First-principles data

| formula | symmetry | system | method | remark | result | experimental value |
|---|---|---|---|---|---|---|
| tetragonal Co$_5$Ni | P4/mmm, #123 | - | PET-OMat-S (machine-learned potential) | - | elastic stiffness coefficient c$_{44}$ 141.0 GPa; Poisson's ratio ν$_H$ in the Hill approximation 0.260; longitudinal sound velocity v$_l$ (polycrystalline) 5.747 km s⁻¹; isotropic aggregate V$_S$ 3.271 km s⁻¹; elastic-constant Debye temperature T$_D$ 489.1 K | - |
| fcc calcium | - | - | GGA-PBEsol | - | elastic stiffness coefficient c$_{44}$ 13.70 GPa; Poisson's ratio ν$_H$ in the Hill approximation 0.305 | C44 16 GPa, Poisson's ratio 0.31 (fcc, polycrystal, derived from measured elastic moduli) |
| rhombohedral As$_2$Se$_4$Sn | R$\bar{3}$m, #166 | - | GW (G₀W₀@r2SCAN) | - | calculated bandgap energy 0.6 eV | - |
| Nb2W3Mo4 | P-3m1 | - | SevenNet-0 (machine-learned potential) | - | formation energy from the elements -0.2 eV per atom | - |
| Heusler Co2MnGa | Fm-3m | - | r²SCAN | - | N(E) within ~0.2 eV of E$_F$ 0.682 states/eV per atom; average band velocity magnitude at E$_F$ 2.324 10⁵ m/s; spin polarisation near the Fermi level 13.52 %; maximum spin magnetic moment on a single atom 3.007 μ_B | ordered moment 3 μB (L21, for Mn) |
| rhombohedral LuO$_2$Rb | R$\bar{3}$m, #166 | - | r²SCAN | - | volume 19 Å3/atom | volume 15.98 Å³/atom (diffraction) |
| triclinic vanadia (V$_2$O$_5$) | P$\bar{1}$, #2 | - | PET-OMat-S+D3(BJ) (machine-learned potential) | without LO-TO splitting | ω$_{max}$(Γ) 979 1/cm | V2O5 (Pmmn): highest zone-centre phonon 992 cm⁻¹ (Raman spectroscopy) |
| SbPO2F6 | P-1 | - | SevenNet-l3i5+D3(BJ) (machine-learned potential) | without LO-TO splitting | ω$_{max}$(Γ) 1140 1/cm | - |
| rhombohedral LaNi$_2$Si | R$\bar{3}$m, #166 | - | rev-vdW-DF2 | - | formation energy from the elements -0.7 eV per atom | - |
| tetragonal LaNaOTe | P4/nmm, #129 | - | SevenNet-l3i5 (machine-learned potential) | - | elastic stiffness coefficient c$_{44}$ 17.76 GPa; Poisson's ratio ν$_H$ in the Hill approximation 0.301; longitudinal sound velocity v$_l$ (polycrystalline) 3.836 km s⁻¹; isotropic aggregate V$_S$ 2.046 km s⁻¹; elastic-constant Debye temperature T$_D$ 235.1 K | - |
| CaAu2AgZn2 | P-3m1 | -1% biaxial strain in the (0001) plane | MACE-MPA-0 (machine-learned potential) | without LO-TO splitting | ω$_{max}$(Γ) 164 1/cm | - |
| D0a NbNi$_3$ | - | +0.8% biaxial strain parallel to (010) | GGA-PBEsol | - | min. optical phonon freq. at Γ (imag. as negative) 139.5 1/cm | - |
| cubic NbTaV$_4$ | F$\bar{4}$3m, #216 | - | PET-OMat-S (machine-learned potential) | - | shear modulus (VRH average) 36.45 GPa; E$_{VRH}$ 102.3 GPa; elastic stiffness coefficient c$_{11}$ 229.7 GPa; elastic stiffness coefficient c$_{12}$ 148.8 GPa; elastic stiffness coefficient c$_{44}$ 34.01 GPa; Poisson's ratio ν$_H$ in the Hill approximation 0.403 | - |
| orthorhombic Al$_3$Ni$_2$ | Immm, #71 | -2% biaxial strain parallel to (100) | r²SCAN | - | N(E) within ~0.2 eV of E$_F$ 0.404 states/eV per atom; strain energy E$_s$ 8.601 meV atom⁻¹; avg. in-plane stress (+ = tension) -5.406 GPa | - |
| hexagonal CMo$_2$Zn | P$\bar{6}$m2, #187 | - | r²SCAN | - | ab-plane electron-phonon resistivity at 300 K 29.93 μΩ cm; 300 K lattice-scattering resistivity along c 81.78 μΩ cm; electron-phonon coupling parameter 0.446; average distance an electron travels between collisions at 300 K 5.021 nm | - |
| Sn2Ge2S3Se | Cm | -1% biaxial strain in the (001) plane | r²SCAN | doubtful: it relaxed to a cell whose proportions differ from the given one's by over 8% | min. optical phonon freq. at Γ (imag. as negative) 57.72 1/cm | - |